* RuCoSr3O6 [C2/c]: r2SCAN+U Vzz(Co) -5.59 ×10²¹ V/m², η of the EFG at Co 0.78, magnitude of the Co quadrupole coupling constant 56.8 MHz, highest ν_NQR(Co) 11.4 MHz, Vzz(Ru) 11.9 ×10²¹ V/m², η of the EFG at Ru 0.18
* ScSe2 [C2/m]: r²SCAN shear elastic modulus 28.0 GPa, Young's modulus E 69.4 GPa, negative ratio of transverse to axial strain 0.24, ρ 4.59 g/cc, modulus of hydrostatic compression 41.1 GPa, universal elastic anisotropy index 1.3
* ScLa2BaO5 [Immm]: r²SCAN mean atoms-in-molecules (AIM) charge on Ba 1.25 e, mean atoms-in-molecules (AIM) charge on La 1.92 e, mean atoms-in-molecules (AIM) charge on Sc 2.04 e, mean atoms-in-molecules (AIM) charge on O -1.43 e
* RuHgBr6 [C2/m], 99Ru Mössbauer spectroscopy: r2SCAN+rVV10 chemical isomer shift of Ru relative to ruthenium metal -0.46 mm/s, Ru Mössbauer quadrupole coupling constant e²qQ 0.95 mm/s, Vzz(Ru) 12.2 ×10²¹ V/m², η of the EFG at Ru 0.03
* Co3GdBa4O12 [Cm]: HSE theoretical band gap Eg 1.8 eV
* GaZnPtIr [Pmmm]: r²SCAN Ir 5d partial density of states at the Fermi level per eV per Ir atom 0.50, Pt 5d partial density of states at the Fermi level per eV per Pt atom 0.13, Zn 3d partial density of states at the Fermi level per eV per Zn atom 0.010, Ga 4s partial density of states at the Fermi level per eV per Ga atom 0.062, Ga 4p partial density of states at the Fermi level per eV per Ga atom 0.16
* CaSr2GeN [P4/mmm]: r2SCAN+rVV10 reflectance at 450 nm 26 %, reflectance at 550 nm 20 %, reflectance at 633 nm 26 %, reflectance at 650 nm 26 %
* Be2As2O7 [C2/c]: r²SCAN ΔEf -1.9 eV/atom
* GeSi64 [P-43m]: HSE theoretical band gap Eg 0.0 eV
* Nb6AlSb [Pm-3]: r²SCAN interband contribution to ε2 at 0.5 eV 90, interband contribution to ε2 at 0.75 eV 60, interband contribution to ε2 at 1 eV 42, interband contribution to ε2 at 1.25 eV 45, interband contribution to ε2 at 1.5 eV 34, interband contribution to ε2 at 2 eV 27
* Ag2P2O5F2 [C2/c]: r2SCAN+rVV10 shifted to the HSE06 gap index of refraction along b at a wavelength of 589 nm 1.66, n(589 nm) at 38° from the a axis 1.66, n at 589 nm along the indicatrix axis 37° from the crystallographic c axis 1.72
* In5Sc [Cmmm]: r²SCAN Sc 3d partial density of states at the Fermi level per eV per Sc atom 0.97, In 5s partial density of states at the Fermi level per eV per In atom 0.11, In 5p partial density of states at the Fermi level per eV per In atom 0.29
* C12H14Fe2N4O4S2 [P-1]: r2SCAN+rVV10 atomic volume 11 Å^3/atom
* La2Pd4AgSi3 [P-4m2]: r²SCAN minimum palladium–silicon bond distance d_min 2.38 Å, minimum palladium–silver bond distance d_min 2.61 Å, minimum lanthanum–palladium bond distance d_min 3.24 Å
* HfAc2P2N6 [R-3m]: HSE theoretical minimum direct energy gap 3.25 eV, theoretical band-gap energy (incl. SOC) 2.73 eV, theoretical direct gap Eg,dir with spin-orbit coupling included 3.15 eV
* Rb3LaAc2Te6 [C2/m]: r2SCAN+rVV10 minimum lanthanum–tellurium bond distance d_min 3.26 Å, minimum actinium–tellurium bond distance d_min 3.34 Å, minimum rubidium–tellurium bond distance d_min 3.65 Å
* Ga5Pd4Ca2 [Fmmm]: r²SCAN mean atoms-in-molecules (AIM) charge on Ca 1.42 e, mean atoms-in-molecules (AIM) charge on Pd -0.83 e, mean atoms-in-molecules (AIM) charge on Ga 0.10 e
* (C6H4O2)(C6I2F4) [P-1]: r2SCAN+rVV10 atomic volume 13 Å^3/atom [experiment: volume 14.75 Å³/atom (296 K, diffraction)]
* La3SbS2 [Immm]: r2SCAN+rVV10 unscreened free-carrier plasma energy ħω_p 4.31 eV, lowest unscreened intraband plasma energy over electric-field directions 3.96 eV, lowest plasmon energy 1.50 eV, width of the transparent window on the high-energy side of the plasmon 0.00 eV, solar absorptance αs (opaque) 56 %, VLT (10 nm film) 62 %
* RbCsGeSe2S [C2/m]: r2SCAN+rVV10 energy above the ground-state hull 0.0 meV/atom, energy of cohesion 3.44 eV/atom, ρ 3.95 g/cc
* GdSiI [P-3m1]: r2SCAN+rVV10 Vzz(I) 5.05 ×10²¹ V/m², η of the EFG at I 0.00, magnitude of the I quadrupole coupling constant 83.9 MHz, highest ν_NQR(I) 25.2 MHz
* Pd6CuZn2 [Fmmm]: r²SCAN CIELAB lightness 81, CIELAB red-green coordinate a* 1, CIE b* 6, colour coordinate C* (CIELAB) 6
* BiNi2Y6 [Immm]: r²SCAN plasma frequency ωp 1.43 eV, r.m.s. Fermi speed 1.53 ×10⁵ m/s, ρ·λ 40.1 ×10⁻¹⁶ Ω m², plasma frequency along the direction where it is lowest 1.40 eV, maximum Drude plasma frequency 1.48 eV, resistivity–mean free path product along the best axis 38.6 ×10⁻¹⁶ Ω m²
* PaScTl2Se4 [P2/m]: r2SCAN+rVV10 N(EF) 0.42 per eV per atom